With PBE, we obtain for Vac_C[0] (next to 2 Si and 2 Sn) in ordered Sn0.2Si0.8C (Imm2, no. 44) (calculated in a cell of 30 atoms) (remark: doubtful: the moment doesn't fit the electron count, so bands are partly filled on this k-mesh) a net spin moment of the cell of 1.858 μB and a largest spin moment on one atom of 0.171 μB.
Calculations on the (001) surface of PtSiS (P2_13, no. 198) (5.8 Å thick) with vdW-DF-cx yield an electron affinity of 4.78 eV.
Calculations on Rb2TeBr3Cl3 (Fmm2, no. 42) with LDA yield a density of 4.067 g/cm³, a mean distance to the nearest neighbour of 2.809 Å, a lattice constant a of 10.05 Å, a lattice constant b of 10.26 Å, a lattice constant c of 10.21 Å and a mean distance from Cl to its nearest neighbour of 2.528 Å.
With PBEsol, we obtain for the (11-20) surface of TiCaO2Te (P3m1, no. 156) (3.7 Å thick) (remark: doubtful: it includes the strain energy of another functional's geometry) a surface energy of 0.42 J/m².
With PBEsol, we obtain for ordered Sn0.125Si0.875 (Cm, no. 8) a mean distance from Si to its 4 nearest neighbours of 2.397 Å and a mean distance from Sn to its 4 nearest neighbours of 2.524 Å.
Calculations on the (100) surface of SnMnCa (P4/nmm, no. 129) (8.9 Å thick) with PBEsol (remark: not the ground state) yield a surface energy of 0.98 J/m².
With PBEsol, we obtain for a neutral C interstitial in Al2Cu (P-3m1) (27-atom cell, Cu-rich) (remark: doubtful) a defect formation energy of 1.61 eV.
With PBE, we obtain for Li_Cu[0] in CuLi2O2 (Immm, no. 71) (calculated in a cell of 25 atoms) a mean outward shift of the defect site's first shell of neighbours of 0.043 Å and a largest shift of a host atom of 0.084 Å.
Calculations on W_Mo[0] in Pt6Mo2W (C2/m, no. 12) (calculated in a cell of 27 atoms) with PBEsol yield a mean outward shift of the defect site's first shell of neighbours of -0.001 Å and a largest shift of a host atom of 0.010 Å.
Calculations on Mo_Ru in 6H-perovskite Ru2Ba3LiO9 (on 1 of 4 sublattice sites) with HSE06 (remark: not the ground state) yield a net spin moment of the cell of 8 μB and a largest spin moment on one atom of 1.424 μB.
Calculations on ordered In0.5Al0.5 (Pm, no. 6) with r2SCAN yield an energy of formation of 0.17 eV per atom.
With PBEsol, we obtain for the (0001) surface of hcp Ru (4.3 Å thick) a density of states within about 0.2 eV of the Fermi level of 1.339 states/eV per atom.
Calculations on Cl_Te (site 3 of 3) in tsumoite (BiTe) (on 1 of 18 sublattice sites) with rVV10 (remark: doubtful) yield a substitution energy of -0.50 eV.
Calculations on ordered Cd0.8Hg0.2Se (Imm2, no. 44) with PBEsol yield an energy of formation of -0.49 eV per atom.
With LDA, we obtain for the (110) surface of zinc-blende ZnS (7.7 Å thick) an electron affinity of 4.08 eV. Experimentally, the (110) surface of ZnS (F-43m) has an electron affinity of 3.8 eV ((110) face, photoemission ionisation energy minus band gap).
Calculations on the (001) surface of PbF2 (P2_12_12_1, no. 19) (4.0 Å thick) with PBEsol yield a mean distance to the nearest neighbour of 2.184 Å, a distance between the film's outermost nuclei of 1.997 Å and a shortest distance between two atoms of 2.178 Å.
Calculations on the (010) surface of FeB-type ZrGe (7.9 Å thick) with LDA yield a density of states within about 0.2 eV of the Fermi level of 0.487 states/eV per atom.
With HSE06, we obtain for Nb_W in VWS4 (P-6m2, no. 187) (on 1 of 4 sublattice sites) a net spin moment of the cell of 3.928 μB and a largest spin moment on one atom of 1.006 μB.
With PBEsol, we obtain for the (101) surface of RuNiSi4 (P4/mmm) (9.5 Å film) a density of states within about 0.2 eV of the Fermi level of 0.522 states/eV per atom.
Calculations on a (100)-oriented film of NiSi (approximately 10 Å thick) with PBE yield a work function of 4.80 eV.
With r2SCAN, we obtain for a neutral Sn vacancy (site 2 of 2) in Sn2Si4C5Ge (P3m1) (36-atom cell) a density of states within about 0.4 eV of the Fermi level of 0.158 states/eV per atom.
Calculations on TaP (P-6m2, no. 187) with PBE yield a lattice constant a of 3.319 Å and a lattice constant c of 3.338 Å.
Calculations on the (010) surface of Cu5Pt (Cmmm, no. 65) (10.8 Å thick) with PBEsol yield a surface energy of 1.91 J/m².
Calculations on a 2D sheet of ordered Sb2S0.5Se0.5Te2 with PBEsol (remark: doubtful) yield an electron affinity of 4.75 eV.